Simulation summary

formula & space group & system & method & remark & result & observed \\
\hline
Hg3Se4Zn & #121 & (100) face, 6.0-Å-thick slab & DFT-PBEsol & - & EA 4.65 eV & - \\
BiInMg & #62 & neutral In(Bi), supercell size: 24 atoms & DFT-HSE06 & - & DOS within ~0.4 eV of EF 0.283 states/eV per atom & - \\
K2PtCl6-type Cl6HfRb2 & - & - & mBEEF & - & calculated max. energy gap near EF 4.624 eV; calculated energy gap between occupied and unoccupied states 4.624 eV & - \\
Au3Mg2Ti & #123 & (110) face, 8.9-Å-thick slab & DFT-HSE06 & doubtful & spin polarization P close to the Fermi level 5.89 % & - \\
Cd3Se5TeZn3 & #8 & Al(Cd) (site 2 of 3), 1 in every 9 substituted & DFT-r2SCAN & doubtful & ΔE_sub 0.73 eV & - \\
Bi2CuY & #129 & (100) face, 9.0-Å-thick slab & r2SCAN+SOC & - & DOS within ~0.2 eV of EF 0.385 states/eV per atom & - \\
Sc4CBi2 & I4/mmm & - & DFT-PBEsol & doubtful: it relaxed to a cell whose proportions differ from the given one's by over 8% & cell volume per atom 21.2 Å3/atom & - \\
Ag2Au3In3 & #12 & neutral Au(In) (next to 3 Ag, 5 Au and 2 In), 24-atom cell, μi = μi(pure element) & DFT-r2SCAN & - & energy of formation 0.29 eV & - \\
BiGeTe3 & #162 & isolated sheet, 1 monolayer & r2SCAN+D3(BJ) & - & average electron effective mass 0.13 m_0 & - \\
PSc6Se2Te3 & #12 & neutral Te(Se), 36-atom cell, μi = μi(pure element) & DFT-r2SCAN & - & energy of formation 1.21 eV & - \\
O3SrTc & #74 & neutral H(i), 30-atom cell, μi = μi(pure element) & DFT-PBEsol & - & energy of formation 1.11 eV & - \\
NiAs-type AlP & #194 & (11-20) face, 8.9-Å-thick slab & WC & - & calculated bandgap energy 0.00 eV & bulk AlP (F-43m): band gap 2.42 eV (298 K) \\
Ba2LaO6Ru & #2 & - & vdW-DF & not the ground state & maximum local spin moment 1.895 μB & ordered moment 1.96 μB (powder, for Ru, neutron diffraction) \\
CaCoGa4 & #11 & Ir(Co), 1 in every 4 substituted & WC & doubtful: it includes the strain energy of another functional's geometry & ΔE_sub -0.57 eV & - \\
C2MoSc & - & (11-20)-oriented slab, ca. 8 Å thick, in the ordered crystal's own setting, outermost Sc sites occupied by Lu & DFT-r2SCAN & doubtful & WF 3.49 eV & - \\
Co2Cu2NiPt3 & #2 & - & DFT-r2SCAN & - & total magnetic moment per atom 0.66 μB/atom & - \\
hexagonal perovskite BaNiO3 & - & Mo(Ni), Mo doping level: 25% & r2SCAN+rVV10 & - & total spin moment ms of the cell 2 μB; maximum local spin moment 1.522 μB & - \\
Li2O3Si & #36 & - & DFT-PBEsol & - & heat of formation -2.62 eV atom⁻¹ & formation enthalpy -1648.1 kJ/mol (298 K) \\
Al4Pu & #74 & (100) face, 6.6-Å-thick slab & DFT-PBEsol & not the ground state & total magnetic moment per atom 1.13 μB/atom & - \\
Pb2HgO2Cl2 & C2/m & sheet, 1 layer & rev-vdW-DF2 & - & EA 3.43 eV & - \\
AlIr2Zn & #123 & - & DFT-HSE06 & - & cell volume per atom 13.4 Å3/atom & - \\
CuNpOP & #129 & neutral V(Np), 32-atom cell, μi = μi(pure element) & vdW-DF2 & doubtful: it includes the strain energy of another functional's geometry & energy of formation 5.02 eV & - \\
Ag2HgS3SeSi & #8 & (010) face, 3.9-Å-thick slab & SCAN+rVV10 & doubtful: it includes the strain energy of another functional's geometry & surface energy 0.51 J/m2 & - \\
UBi2O6 & P-3m1 & (11-20) surface, 5.8 Å film & DFT-PBEsol & - & E_vac − E_VBM 5.85 eV & - \\